Formula & Space group & System & experiment & Theory & Remark & Result \\
\hline
TaS2 & - & sheet & - & r2SCAN & without LO-TO splitting & highest-frequency Γ mode without LO–TO splitting 398 cm-1 \\
ScAg2Mg & Fm-3m & -3.6% biaxial strain in the (110) plane, other dimensions held & - & PBEsol & - & ⟨d_NN⟩ 2.771 Å; minimum first-shell coordination distance d_min of Sc 2.786 Å; maximum distance from Sc to its first-shell neighbors 2.836 Å \\
monoclinic ordered GeS0.5Se0.5 & P2_1/m & - & - & rev-vdW-DF2 & - & harmonic mean of the directional hole effective masses 0.480 m0 \\
MnPtAgPb & P-43m & - & - & LDA (VWN) & - & near-Fermi-level density of states (DOS, window half-width ≈ 0.4 eV) 0.465 states/eV per atom; spin polarisation near the Fermi level -21.57 %; highest spin magnetic moment among all atomic sites 3.895 μB \\
orthorhombic FeB & Pnma & - & saturation moment per atom 0.55 μB (beta-FeB type, 4 K, magnetometry) & PBEsol & - & net magnetization 0.6 μB/atom \\
trigonal Co5Ag6Cu & P3m1 & - & - & EAM (force field) & - & average volume per atom 14 Å³/atom \\
Pt & Fm-3m & - & plasma energy 6.6 eV (300 K, infrared Drude fit) & SCAN & - & near-Fermi-level density of states (DOS, window half-width ≈ 0.2 eV) 1.640 states/eV per atom; average v_F 4.693 10⁵ m/s; direction-averaged ω_p 9.290 eV; direction-averaged resistivity scaling figure of merit (ρ_0λ) 3.454 10⁻¹⁶ Ω m² \\
tetragonal Sr2BiTaO6 & P4/mmm & - & - & MACE-MPA-0 (machine-learned potential) & - & frequency of the lowest Γ-point optical mode (negative values denote imaginary frequencies) -214.6 cm-1 \\
TaHfC2 & R-3m & - & - & PBEsol & - & average volume per atom 12 Å³/atom \\
PdTaNbSe6 & - & two-dimensional structure, biaxially strained in plane by +4.8% & - & LDA & - & near-Fermi-level density of states (DOS, window half-width ≈ 0.2 eV) 0.166 states/eV per atom; average in-plane stress (tensile positive) 3.931 N/m \\
tetragonal Al3As2Sb & I-4m2 & - & - & PBE & - & E_form -0.4 eV per atom \\
hexagonal InTe & P6_3/mmc & - & InTe (P63/mmc): band gap 2.1 eV (film, 1 layer, scanning tunnelling spectroscopy) & PBE+D3(BJ) & - & calculated minimum vertical band gap 0.305 eV \\
CdZnO2 & P-4m2 & -1.2% biaxial strain in the (001) plane & - & LDA & doubtful: the gap is so narrow that the bands may be crossed or inverted & calculated minimum vertical band gap 0.026 eV \\
trigonal ScGe2SbTe5 & P3m1 & ε_biax = -1.2% in the (0001) plane & - & LDA & - & calculated minimum vertical band gap 0.304 eV \\
tetragonal MnCuCd2 & P4/mmm & in the unit cell of MnCuZn2 & - & PBE & - & near-Fermi-level density of states (DOS, window half-width ≈ 0.2 eV) 0.468 states/eV per atom; spin polarisation near the Fermi level -33.52 %; highest spin magnetic moment among all atomic sites 2.662 μB \\
ZrSnSe4 & Cmmm & at 6 GPa & - & LAK & - & near-Fermi-level density of states (DOS, window half-width ≈ 0.2 eV) 0.091 states/eV per atom \\
trigonal ordered Ge0.4Si0.6C & P3m1 & ε_biax = +1.5% in the (0001) plane & - & GFN1-xTB (tight binding) & - & average volume per atom 12 Å³/atom \\
rhombohedral TaSTe & R3m & - & - & SCAN & doubtful: it includes the strain energy of another functional's geometry & E_form -0.7 eV per atom \\
hexagonal ordered W0.5Mo0.5Te2 & P-6m2 & ε_biax = -1.5% in the (0001) plane & - & rev-vdW-DF2 & - & strain energy E_s 5.617 meV per atom; direction-averaged in-plane stress σ_ip (positive for tension) -2.384 GPa \\
tetragonal InGaBN3 & I4mm & - & - & SevenNet-0 (machine-learned potential) & - & average volume per atom 10 Å³/atom \\
tetragonal Ba2HfNbO6 & P4/mmm & - & - & PET-MAD-S 1.6 (machine-learned potential) & - & polycrystalline shear modulus in the Voigt-Reuss-Hill approximation 104.3 GPa; E_VRH 259.2 GPa; elastic modulus C11 337.2 GPa; elastic modulus C12 78.71 GPa; elastic modulus C13 87.71 GPa; elastic modulus C33 329.3 GPa \\
tetragonal ordered Sn0.25Si0.75 & P-4m2 & in the unit cell of GeSi3 & - & PBEsol & without LO-TO splitting & highest-frequency Γ mode without LO–TO splitting 530 cm-1 \\
trigonal NbMoN2 & P-3m1 & - & - & rSCAN & - & near-Fermi-level density of states (DOS, window half-width ≈ 0.2 eV) 0.394 states/eV per atom; average v_F 6.129 10⁵ m/s \\
tetragonal ordered Zr0.75Hf0.25O2 & P4/mmm & at p = 6 GPa & - & r2SCAN & - & electron effective mass m* 0.88 m0 \\